{"formula": "trigonal C5CrSi3Ti", "sg": "P3m1, #156", "case": "(0001) in-plane biaxial strain of +1%", "xc": "CHGNet 0.3.0 (machine-learned potential)", "remark": "without LO-TO splitting", "highest-frequency Γ mode without LO–TO splitting [1/cm]": 785}
{"formula": "cubic cesium palladium hydride (Cs2PdH6)", "sg": "Fm-3m, #225", "case": "at a pressure of 3 GPa", "xc": "PBEsol+D3(BJ)", "atomic volume [Å3/atom]": 16}
{"formula": "2H-tungsten diselenide", "case": "[11-20], [1-100] shear strain component = +1.2%", "xc": "HSE06+D3", "remark": "without LO-TO splitting", "highest-frequency Γ mode without LO–TO splitting [1/cm]": 323, "experiment": "unstrained WSe2 (P63/mmc): highest zone-centre phonon = 310 cm⁻¹ (resonant Raman scattering)"}
{"formula": "monoclinic silver bismuth oxide (AgBi3O6)", "sg": "P2/m, #10", "case": "cell parameters taken from CuBi3O6", "xc": "HSE06", "lowest q = 0 optical phonon frequency ν_opt (minus sign if imaginary) [1/cm]": 28.77}
{"formula": "tetragonal La4P3Se", "sg": "I4/mmm, #139", "case": "cell parameters taken from Y4P3Se", "xc": "HSE12s", "theoretical E_g [eV]": 0.0}
{"formula": "tetragonal AlSc2Zr intermetallic", "sg": "P4/mmm, #123", "xc": "HSE12s+SOC", "average DOS within approximately ±0.2 eV of the Fermi level [states/eV per atom]": 0.689, "average Fermi velocity [10⁵ m/s]": 3.628}
{"formula": "tetragonal silver cadmium zirconium sulfide (Ag2CdZrS4)", "sg": "I-42m, #121", "xc": "mBEEF", "atomic volume [Å3/atom]": 25}
{"formula": "tetragonal ordered Ge3Mo0.5W0.5Co2", "sg": "I4/mmm, #139", "xc": "r2SCAN", "lowest q = 0 optical phonon frequency ν_opt (minus sign if imaginary) [1/cm]": 46.61}
{"formula": "rhombohedral lanthanum molybdenum oxide (La6MoO12)", "sg": "R-3, #148", "case": "(10-10) in-plane biaxial strain of +1.5%", "xc": "PBEsol", "remark": "without LO-TO splitting", "highest-frequency Γ mode without LO–TO splitting [1/cm]": 698}
{"formula": "rhombohedral Bi2GeSeTe3", "sg": "R3m, #160", "xc": "rVV10", "atomic volume [Å3/atom]": 33}
{"formula": "rhombohedral calcium palladium hydride (CaPdH6)", "sg": "R-3m, #166", "xc": "PBEsol+SOC", "remark": "without LO-TO splitting", "highest-frequency Γ mode without LO–TO splitting [1/cm]": 1975}
{"formula": "tetragonal Hf3Zn2In intermetallic", "sg": "P4/mmm, #123", "xc": "MACE-MPA-0 (machine-learned potential)", "lowest q = 0 optical phonon frequency ν_opt (minus sign if imaginary) [1/cm]": 63.66}
{"formula": "tetragonal iron cobalt germanide (Fe2CoGe)", "sg": "P4/mmm, #123", "case": "(100) in-plane biaxial strain of +0.5%", "xc": "PBEsol", "remark": "without LO-TO splitting", "highest-frequency Γ mode without LO–TO splitting [1/cm]": 292}
{"formula": "CsAuF6", "sg": "R-3m", "case": "-0.5% biaxial strain in the (0001) plane", "xc": "PBE0-1/3+SOC", "theoretical E_g [eV]": 6.4}
{"formula": "triclinic C5H3ClN2O2", "sg": "P1, #1", "case": "at a pressure of 2 GPa", "xc": "rVV10", "remark": "without LO-TO splitting", "highest-frequency Γ mode without LO–TO splitting [1/cm]": 3155}
{"formula": "cubic manganese(II) hexafluorotitanate", "sg": "Fm-3m, #225", "xc": "AM05", "lowest q = 0 optical phonon frequency ν_opt (minus sign if imaginary) [1/cm]": -34.11}